DFT results

- titanium tungsten oxide TiWO₅ [Amm2], -2.4% (001) biaxial strain: PET-OMAD-S (machine-learned potential) energy relative to the unstrained cell 23.37 meV/atom, mean in-plane stress, positive in tension -11.52 GPa
- Sn [P6₃/mmc]: DFT-PBEsol volume 34.8 Å³ per atom [observed: Sn (I41/amd): volume = 27.05 Å³/atom (diffraction)]
- L21 SnMgNi₂: DFT-PBEsol density 7.656 g/cm³, mean distance to the nearest neighbour 2.637 Å, lattice constant a 6.090 Å, mean distance from the Mg site to its 8 nearest neighbours 2.637 Å [observed: a = 6.05 Å]
- SnGe₂SiO₈ [Pmmm], -2% uniaxial deformation along [010]: rigid-ion Morse (force field) energy relative to the unstrained cell 4.968 meV/atom, uniaxial stress, positive in tension -8.314 GPa
- Ti₄S₇Se [P3m1]: r2SCAN+D3(BJ) density 3.479 g/cm³, mean distance to the nearest neighbour 2.426 Å, lattice constant a 3.419 Å, lattice constant c 23.33 Å, mean distance from the Ti site to its 6 nearest neighbours 2.433 Å
- calcium zinc chloride CaZnCl₄, 2D sheet: PBE+D3(BJ) electron affinity 3.91 eV
- MgSnO2 [P4mm]: HSE06@PBE calculated band gap 2.84 eV
- lanthanum antimonide La₂Sb [I4/mmm], +2% (001) biaxial strain: BLYP density of states within about 0.2 eV of the Fermi level 1.468 states/eV per atom
- perovskite ZrBaS₃ [Pnma], +1% (100) biaxial strain: HSE06@PBE calculated smallest direct gap 1.705 eV [observed: unstrained ZrBaS3 (distorted perovskite, Pnma): band gap = 1.81 eV (ceramic, 300 K, photoluminescence)]
- fcc Ti: DFT-PBE density of states within about 0.2 eV of the Fermi level 1.727 states/eV per atom, mean Fermi velocity 3.358 10⁵ m/s, shear modulus (Hill average) 37.17 GPa, Young's modulus (Hill average) 100.2 GPa, elastic constant C11 134.2 GPa, elastic constant C12 97.71 GPa [observed: Ti (P63/mmc): shear modulus = 43.4 GPa (single crystal, Hill average of measured single-crystal constants); Ti (α (hcp), P63/mmc): Young's modulus = 107 GPa (298 K)]
- VLi₅O₄F [Cm]: PBE+U volume 9.4 Å³ per atom
- ZrCu [Pm-3m]: PET-OMat-S (machine-learned potential) bulk modulus 114 GPa [observed: ZrCu (amorphous): bulk modulus = 121.5 GPa (ultrasonic velocity)]